r2SCAN meta-GGA gives Ge2STe [Cm] (ε_biax = -1% in the (001) plane) (remark: doubtful) a lattice constant a of 7.627 Å.

DFT (PBEsol) predicts that Nd2ZnTiO6 [P4/mmm] (at 10 GPa) has a lattice constant a of 3.788 Å, a lattice constant c of 7.736 Å, a density of 7.444 g/cm³, a mean distance to the nearest neighbour of 2.028 Å, a shortest distance from Zn to its first shell of neighbours of 1.894 Å and a longest distance from Zn to its first shell of neighbours of 1.994 Å.

DFT (PBEsol) predicts that M'-GdTaO4 (ε_biax = +2% in the (001) plane) has a lattice constant a of 5.258 Å, a lattice constant b of 5.585 Å, a lattice constant c of 5.263 Å, a density of 8.708 g/cm³, a mean distance to the nearest neighbour of 1.992 Å and a shortest distance from O to its first shell of neighbours of 1.885 Å. Experimentally, GdTaO4 (P2/c) has a = 5.17 Å (on the paper's own axes).

DFT (PBE) predicts that GaAlP2 [R3m] (-3% [1-100] uniaxial strain) has a lattice constant a of 3.816 Å, a lattice constant c of 19.16 Å, a density of 3.208 g/cm³, a mean distance to the nearest neighbour of 2.355 Å, a shortest distance from Al to its first shell of neighbours of 2.354 Å and a longest distance from Al to its first shell of neighbours of 2.380 Å.

DFT (PBEsol) predicts that InAlPAs [R3m] (ε_biax = +1% in the (0001) plane) has a lattice constant a of 4.115 Å, a lattice constant c of 19.98 Å, a density of 4.210 g/cm³, a mean distance to the nearest neighbour of 2.478 Å, a shortest distance from In to its first shell of neighbours of 2.553 Å and a longest distance from In to its first shell of neighbours of 2.578 Å.

DFT (PBEsol) gives K2Br3 [R-3c] (at 4 GPa) a lattice constant a of 8.331 Å, a lattice constant c of 13.96 Å, a density of 3.774 g/cm³, a mean distance to the nearest neighbour of 3.034 Å, a shortest distance from Br to its first shell of neighbours of 3.038 Å and a longest distance from Br to its first shell of neighbours of 3.059 Å.

DFT (PBEsol) gives ScZnInO4 [R3m] a lattice constant a of 3.401 Å, a lattice constant c of 26.43 Å, a density of 5.443 g/cm³, a mean distance to the nearest neighbour of 2.029 Å, a shortest distance from Zn to its first shell of neighbours of 1.970 Å and a longest distance from Zn to its first shell of neighbours of 2.036 Å.

DFT (PBE) predicts that MoVSe4 [Cmmm] has a lattice constant a of 8.620 Å, a lattice constant b of 8.738 Å, a lattice constant c of 3.370 Å, a density of 6.054 g/cm³ and a mean distance to the nearest neighbour of 2.476 Å.